- C1 N2 Ta6 in P312: DFT-PBEsol compression modulus 299 GPa
- Al1 Cd1 Sb1 Se1 in R3m, -2% isotropic strain within the (0001) plane: CAM-B3LYP theoretical minimum vertical band gap 3.648 eV, energy difference ΔE with respect to the unstrained lattice 8.534 meV/atom, mean in-plane stress (negative in compression) -2.417 GPa
- Pt3 Ti1 in I4/mmm: DFT-HSE06 density of states N(E) averaged over approximately EF ± 0.2 eV 0.371 states/eV per atom, ⟨vF⟩ 5.213 10⁵ m/s
- Bi2 O1 S2 in Ibam, +1.5% [100]/[001] shear strain: DFT-r2SCAN theoretical energy gap 1.71 eV [experimental value: Bi2 O1 S2 (P4/nmm): optical gap 0.99 eV (from a Tauc plot that assumes a direct transition, at an unstated temperature, by diffuse reflectance, on a powder)]
- Ba2 N1 O3 Ta1 in Cmcm: DFT-r2SCAN E_f -2.75 eV/atom
- Pd2 Pt1 Ti1 in Cmcm, keeping the TiPtNi2 lattice: LAK density of states N(E) averaged over approximately EF ± 0.2 eV 0.286 states/eV per atom
- cubic antiperovskite Sr3SnO, -1.2% isotropic strain within the (001) plane: DFT-HSE06 (remark: doubtful: the result may have an error that comes from the set-up or the analysis) mean in-plane stress (negative in compression) -1.764 GPa
- Au3 In1 Sc4 in R-3m, -1% isotropic strain within the (10-10) plane: PET-OMat-S (machine-learned potential) volume 20.3 Å3/atom
- ordered CdS0.25Se0.5Te0.25 in I-42m: Stillinger-Weber (force field) (remark: without LO-TO splitting) maximum zone-center phonon frequency (no LO-TO splitting) 346 cm^-1
- Ge1 Ni1 Ti1 in Pnma, +1.5% isotropic strain within the (001) plane: PET-OMat-S+D3(BJ) (machine-learned potential) (remark: without LO-TO splitting) maximum zone-center phonon frequency (no LO-TO splitting) 315 cm^-1
- In1 N6 Y5 in P2/m, (010) plane strained biaxially by +2.4%, remaining dimensions unchanged: PET-OMat-S (machine-learned potential) frequency of the lowest Γ-point optical mode (negative values denote imaginary frequencies) 62.15 cm^-1
- KRb2TlCl6 in R-3: DFT-HSE06 (remark: without LO-TO splitting) maximum zone-center phonon frequency (no LO-TO splitting) 258 cm^-1